{"compound": "MnFeCo2", "space_group": "P4/nmm", "system": "(001) surface", "method": "r2SCAN meta-GGA", "work function φ [eV]": 3.73}
{"compound": "hexagonal Cu₃Ta₇O₁₉", "space_group": "P6₃/m", "system": "spin polarisation off", "method": "r2SCAN meta-GGA", "enthalpy of formation [eV atom⁻¹]": -2.67}
{"compound": "orthorhombic Ta₃Se₇", "space_group": "Pmmn", "method": "r2SCAN+rVV10", "enthalpy of formation [eV atom⁻¹]": -0.82}
{"compound": "monoclinic MoO₃", "space_group": "C2", "method": "r2SCAN meta-GGA", "crystal density [g cm⁻³]": 3.95, "cohesive energy [eV atom⁻¹]": 5.54, "experimental value": "MoO3 (Pnma): density 4.7 g/cm³ (298 K); MoO3 (orthorhombic, Pnma): cohesive energy 2136 kJ/mol (atomization energy at 0 K)"}
{"compound": "orthorhombic Hf₂N₂Te", "space_group": "Immm", "method": "HSEsol", "computed band gap [eV]": 1.26}
{"compound": "monoclinic AgAu₂Sc₂InO₆", "space_group": "C2/m", "method": "HSEsol", "atomic volume [A^3/atom]": 13.8}
{"compound": "Ta12Nb3In3N7", "space_group": "P-31m", "method": "r2SCAN meta-GGA", "crystal density [g cm⁻³]": 13.16, "energy above the convex hull of competing phases [meV atom⁻¹]": 58, "cohesive energy [eV atom⁻¹]": 7.05, "N(E_F) [per eV per atom]": 0.43}
{"compound": "CsV4O8", "space_group": "Cm", "method": "r2SCAN meta-GGA", "crystal density [g cm⁻³]": 3.73, "energy above the convex hull of competing phases [meV atom⁻¹]": 91, "cohesive energy [eV atom⁻¹]": 5.78}
{"compound": "orthorhombic Zr₃Ge₂Sb₄", "space_group": "Pmm2", "method": "r2SCAN meta-GGA", "shear modulus G [GPa]": 68, "elastic modulus (E) [GPa]": 166}
{"compound": "rhombohedral ScGaO₃", "space_group": "R3̄", "system": "pair: Ga Sc", "method": "PET-MAD, in a cluster expansion on structures that the potential relaxed and DFT didn't", "order–disorder T_c (MLIP cluster expansion) [K]": 210, "T for full site disorder (MLIP-based CE) [K]": 220, "anti-site defect concentration at T = 1000 K (MLIP-trained CE) [%]": 50, "ordering energy ΔE_ord (CE trained on ML potential energies) [meV atom⁻¹]": 6}
{"compound": "tetragonal MgZnTe₂", "space_group": "I4̄2d", "method": "r2SCAN+rVV10", "hydrogenic donor ionization energy E_D [meV]": 30.9, "orbit radius of a donor electron in the hydrogenic model [Å]": 26.8, "static relative permittivity ε_r screening a point charge": 8.7}
{"compound": "HfZr2TiC2N2", "space_group": "Cmmm", "system": "interstitial H", "method": "DFT (PBEsol)", "E_b of one added H atom [eV]": -0.96, "volume change on inserting one H atom [Å^3]": 2.9, "change in total magnetic moment of the cell on adding one H atom [Bohr magnetons]": 0.00}
{"compound": "hexagonal ScPt₂In", "space_group": "P6₃/mmc", "method": "r2SCAN meta-GGA", "shear modulus G [GPa]": 38, "elastic modulus (E) [GPa]": 104}
{"compound": "hexagonal Al₂(CO₃)₃", "space_group": "P6₃/m", "method": "HSE06 hybrid DFT", "computed lowest direct bandgap [eV]": 7.30}
{"compound": "triclinic Cs₂PtGe₂", "space_group": "P1̄", "system": "compare: mixture", "method": "RPBE against the same mixture relaxed again", "energy above the competing-phase mixture (RPBE) [meV atom⁻¹]": 64}
{"compound": "SrBe4O5", "space_group": "P321", "method": "HSE06 hybrid DFT", "computed band gap [eV]": 5.79}
{"compound": "half-Heusler YPtSb", "method": "r2SCAN meta-GGA", "atomic volume [A^3/atom]": 23.8, "experimental value": "volume 23.05 Å³/atom (diffraction)"}
{"compound": "tetragonal BiScO₄", "space_group": "P4/m", "method": "r2SCAN meta-GGA", "weighted surface energy of the Wulff shape [J/m2]": 0.69, "surface area fraction of the dominant form on the equilibrium crystal shape [%]": 62, "flatness of the equilibrium crystal shape": 1, "Wulff shape elongation": 1.63, "sphericity of the Wulff shape": 0.87, "formation energy of a 5-nanometer particle [eV atom⁻¹]": -1.944}
{"compound": "hexagonal BaCuSb", "space_group": "P6₃/mmc", "system": "(101̄0) face", "method": "r2SCAN meta-GGA", "ionization potential [eV]": 3.41}
{"compound": "orthorhombic Sc₅Ni₃", "space_group": "Pnma", "system": "(1 0 1) face", "method": "r2SCAN meta-GGA", "remark": "on (101), next to Sc", "CH₄ dissociation barrier starting from the gas-phase molecule at the r2SCAN level [eV]": 0.35, "r2SCAN activation energy for dissociation of adsorbed CH₄ [eV]": 0.57, "r2SCAN transition-state energy for CH₄ dissociation [eV]": 0.35}
{"compound": "monoclinic CaMnGeO₅", "space_group": "C2/c", "system": "(1 0 0) face", "method": "r2SCAN+U", "ionization potential [eV]": 6.78}
{"compound": "orthorhombic Ga₈Al₈GeSi₃Sb₈Te₄", "space_group": "P222", "method": "r2SCAN+rVV10", "net magnetization [μB per atom]": 0.00}
{"compound": "GdGa", "space_group": "Cmcm", "method": "r2SCAN meta-GGA", "crystal density [g cm⁻³]": 7.71, "energy above the convex hull of competing phases [meV atom⁻¹]": -37, "cohesive energy [eV atom⁻¹]": 4.14, "N(E_F) [per eV per atom]": 0.65}
{"compound": "tetragonal TiCu₂Ga₇", "space_group": "I4/mmm", "method": "r2SCAN meta-GGA", "crystal density [g cm⁻³]": 7.02, "energy above the convex hull of competing phases [meV atom⁻¹]": 49, "cohesive energy [eV atom⁻¹]": 3.40, "N(E_F) [per eV per atom]": 0.36}